Computed values

Compound	Space group	System	Theory	Result	expt.
B2 NiMn	#221	uniaxial strain ε = +3% along [001]	HSE06	density of electronic states g(E) within roughly 0.2 eV on either side of the Fermi level 0.131 states/eV per atom; spin polarisation near the Fermi level 99.99 %; maximum local spin moment 4.082 Bohr magnetons; strain energy per atom 3.884 meV atom⁻¹; uniaxial stress (tension positive) 3.882 GPa	-
SrMg₂InGe	#107	-	optB88-vdW	density of electronic states g(E) within roughly 0.2 eV on either side of the Fermi level 0.256 states/eV per atom	-
TiMoGe₂Si₂	#38	uniaxial strain ε = -1% along [001]	HSE06	density of electronic states g(E) within roughly 0.2 eV on either side of the Fermi level 0.330 states/eV per atom; strain energy per atom 1.587 meV atom⁻¹; uniaxial stress (tension positive) -3.563 GPa	-
Co2HfSi2	I4/mmm	+2% biaxial strain in the (110) plane, other dimensions held	r2SCAN	density of electronic states g(E) within roughly 0.2 eV on either side of the Fermi level 0.447 states/eV per atom; strain energy per atom 15.73 meV atom⁻¹; avg. in-plane stress (+ = tension) 9.181 GPa	-
Sr₂CuO₄	#139	under 16 GPa	WC	density of electronic states g(E) within roughly 0.2 eV on either side of the Fermi level 0.344 states/eV per atom	-
Mg6RuIn2	P-62m	-	vdW-DF-cx	density of electronic states g(E) within roughly 0.2 eV on either side of the Fermi level 0.507 states/eV per atom	-
HfPtS2	R-3m	-	PBEsol	density of electronic states g(E) within roughly 0.2 eV on either side of the Fermi level 0.625 states/eV per atom; mean carrier speed at the Fermi energy 4.015 10⁵ m/s; isotropically averaged Drude plasma energy 4.369 eV; ω_p (basal plane) 3.989 eV; intraband plasma frequency ω_p (E ∥ c) 5.043 eV; orientationally averaged ρλ figure of merit 13.13 10⁻¹⁶ Ω m²	-
Zr₂TiN	#194	-	r2SCAN	density of electronic states g(E) within roughly 0.2 eV on either side of the Fermi level 0.775 states/eV per atom	-
CoIn4	Pm-3m	-	HSE06	density of electronic states g(E) within roughly 0.2 eV on either side of the Fermi level 0.308 states/eV per atom	-
HfTaNbC₃	#44	uniaxial strain ε = -1% along [100]	LDA	density of electronic states g(E) within roughly 0.2 eV on either side of the Fermi level 0.303 states/eV per atom	-
MgZr2Rh	P4mm	-	MS-B86bl	density of electronic states g(E) within roughly 0.2 eV on either side of the Fermi level 0.500 states/eV per atom; mean carrier speed at the Fermi energy 3.917 10⁵ m/s	-
InGaAl₂N₃Sb	#6	in the InGaAl₂N₃As lattice	r2SCAN	density of electronic states g(E) within roughly 0.2 eV on either side of the Fermi level 0.188 states/eV per atom	-
In3Se2S2	C2/m	-	PBEsol	density of electronic states g(E) within roughly 0.2 eV on either side of the Fermi level 0.184 states/eV per atom; G_Hill 28.38 GPa; E_Hill 70.65 GPa; isotropic Poisson ratio (VRH) 0.245; longitudinal acoustic velocity (polycrystalline average) 3.819 km s⁻¹; speed of sound (shear waves, polycrystal) 2.220 km s⁻¹	-
SrZn₂Ge₂	#12	-	SCAN	density of electronic states g(E) within roughly 0.2 eV on either side of the Fermi level 0.146 states/eV per atom	-
Sn3Ge2C	I-4m2	-2% uniaxial strain along [001]	r2SCAN	density of electronic states g(E) within roughly 0.2 eV on either side of the Fermi level 0.094 states/eV per atom; strain energy per atom 2.347 meV atom⁻¹; uniaxial stress (tension positive) -1.565 GPa	-
fcc Pd	-	-0.75% (111) biaxial strain	PBEsol	density of electronic states g(E) within roughly 0.2 eV on either side of the Fermi level 2.168 states/eV per atom; mean carrier speed at the Fermi energy 3.013 10⁵ m/s; isotropically averaged Drude plasma energy 7.574 eV; ω_p (basal plane) 7.698 eV; intraband plasma frequency ω_p (E ∥ c) 7.321 eV; orientationally averaged ρλ figure of merit 3.977 10⁻¹⁶ Ω m²	unstrained Pd (Fm-3m): plasma energy 5.67 eV (from infrared Drude fit, optical), plasma energy 5.46 eV (Drude fit by eye to infrared optical constants)